Simulation summary

compound  symmetry  method  shear modulus [GPa]  Young's modulus [GPa]  observed
BiSb₃  No. 166  r2SCAN meta-GGA  19  48  -
chalcopyrite silver indium diselenide  -  r2SCAN+rVV10  12  34  -
CaCdO2  Fd-3m  r2SCAN meta-GGA  59  154  -
SbSeTeTl  No. 160  r2SCAN meta-GGA  18  46  -
AsHf₄Si₃Te₄  No. 11  r2SCAN meta-GGA  30  72  -
Au3Si4P4H  R3m  DFT (PBEsol)  28  74  -
Sr5Ge2N6  C2/c  r2SCAN meta-GGA  36  94  -
thulia  No. 167  r2SCAN meta-GGA  76  197  Tm2O3 (Ia-3): Young's modulus 179.2 GPa (sonic resonance); Tm2O3 (Mn2O3 type, Ia-3): shear modulus 62.91 GPa (polycrystal, 293 K, 96% dense, resonance)